DFT results

Within GFN1-xTB (tight binding), ordered Sn0.125Ge0.25Si0.625 (P3m1) (under 6 GPa pressure) is found to have a theoretical Eg of 0.00 eV. Ag3Au3Sn2 (P4mm) (under 10 GPa pressure) was studied in PBE, where its density of states N(E) averaged over approximately EF ± 0.2 eV equals 0.278 states/eV per atom. Within PET-OMat-S (machine-learned potential), ordered Sn0.1Si0.9 (I-4) is found to have a B0 of 80 GPa. FeNi2 (Cmmm) (ε_biax = -0.75% in the (100) plane) was studied in PBE, where its maximum distance from Fe to its first-shell neighbors equals 2.529 Å and its perpendicular strain ε⊥ along the (100) normal equals 0.875 %. FeMnPd5Pt (Pmmm) was studied in PBEsol (remark: doubtful), where its total magnetic moment per atom equals 1.08 μ_B/atom. Within PBE, K2AgFeF6 (Fm-3m) (+1% uniaxial strain along [111]) (remark: not the ground state) is found to have a total magnetic moment per atom of 0.50 μ_B/atom. Experimentally, unstrained BiClO (P4/nmm) has a volume of 18.49 Å³/atom (293 K, diffraction). Within r²SCAN+D4, bismoclite (BiClO) (-1% axial strain in the [001] direction) is found to have a V/N of 18.6 Å³/atom. Within PBE, CdHgTe3Zn (P3m1) is found to have a stiffness matrix element C44 of 12.83 GPa, a Poisson's ratio νH in the Hill approximation of 0.325, a polycrystalline P-wave velocity of 3.004 km/s, an isotropic aggregate VS of 1.529 km/s and a θD from elastic constants of 157.2 K.